| formula | space group | system | method | remark | result | lab value |
|---|---|---|---|---|---|---|
| Na2ClF | P4/mmm | (110) surface, 13.3 Å film | PBE+D3(BJ) | doubtful: it includes the strain energy of another functional's geometry | surface energy 0.2 J/m² | - |
| face-centered cubic platinum | - | neutral N at an interstitial site, 27-atom cell | r2SCAN | - | density of states within about 0.4 eV of the Fermi energy 1.196 states/eV per atom | - |
| CsRbSiBrI5(010) | Imm2, #44 | 4.0 Å film | LDA | doubtful: it includes the strain energy of another functional's geometry | surface energy 0.2 J/m² | - |
| TiSi | - | (010) film, about 8 Å thick | SCAN | - | work function φ 3.6 eV | - |
| beta-magnesium dichloride | P-3m1, #164 | 2D form, 4 layers | PBE0@PBE | - | E_vac − E_CBM 1.6 eV | - |
| YLaGe2O7 | C2, #5 | - | PBEsol | - | bulk modulus 112 GPa | - |
| Y3Sc2InN6 | Pmm2, #25 | neutral In antisite on the Y site (site 3 of 3), 24-atom cell, from the pure elements | PBEsol | - | E_f 4.0 eV | - |
| ordered AlAs0.5P0.5(11-20) | P3m1, #156 | 9.8 Å film | LDA | - | surface energy 0.9 J/m² | - |
| LaSn2(100) | Cmmm, #65 | 9.1 Å film | PBEsol | - | surface energy 0.9 J/m² | - |
| K2PdC2 | P-3m1, #164 | neutral C vacancy defect, 30-atom cell | PBEsol | - | computed maximum gap around the Fermi energy 0.697 eV; computed energy gap between occupied and unoccupied states 0.697 eV | K2PdC2 (P-3m1): optical gap = 2.55 eV (at the absorption edge's inflection point, at an unstated temperature, by diffuse reflectance, on a powder) |
| AlBN2 | Cm | - | PBEsol | - | formation enthalpy -1.1 eV/atom | - |
| A15 Nb3Pt | Pm-3n | Au substituting for Pt, 1 in 8 | SevenNet-l3i5 (machine-learned potential) | - | energy of substitution 1.2 eV | - |